First-principles data

crystal	space group	system	method	remark	B<sub>0</sub> [GPa]	measured
ScVInC	P-6m2	-	PET-OMat-S (machine-learned potential)	-	103	-
simple cubic Sn	-	-	AM05	-	53	Sn (I41/amd): bulk modulus = 53 GPa
WV2	Fd-3m	on the lattice of TaV2	PET-OMAD-S (machine-learned potential)	-	186	-
Si<sub>3</sub>NbC<sub>4</sub>	Cmmm	-	PET-OMat-S (machine-learned potential)	-	222	-
InScO<sub>3</sub>	P6<sub>3</sub>/mmc	-	PET-MAD-S 1.6 (machine-learned potential)	-	167	-
Sc<sub>2</sub>GaN<sub>3</sub>	P-3m1	-	GGA-PBE	-	202	-
KYF<sub>4</sub>	R-3m	-	GGA-PBE	-	49	-
CdZn2S3	P63mc	-	r²SCAN	-	70	-
CaHgAsI	Pmm2	-	GGA-PBEsol	-	19	-
RhNiAl<sub>2</sub>	P4/mmm	-	MACE-MPA-0 (machine-learned potential)	-	182	-
AlB2-type NbB<sub>2</sub>	P6/mmm	-	GGA-PBEsol	-	303	-
ZrGeO4	P21	-	SevenNet-l3i5 (machine-learned potential)	doubtful	180	ZrGeO4 (I41/a): bulk modulus = 238 GPa (high-pressure angle-dispersive powder X-ray diffraction)
SnAl<sub>4</sub>	R-3m	-	PET-OMat-S (machine-learned potential)	-	58	-
Zn3SSeTe	P3m1	-	Stillinger-Weber (force field)	-	91	-
LaAgZn	P-6m2	-	vdW-DF	-	49	-
TiZn	Pm-3m	fixed MnZn cell	PET-OMat-S (machine-learned potential)	-	197	-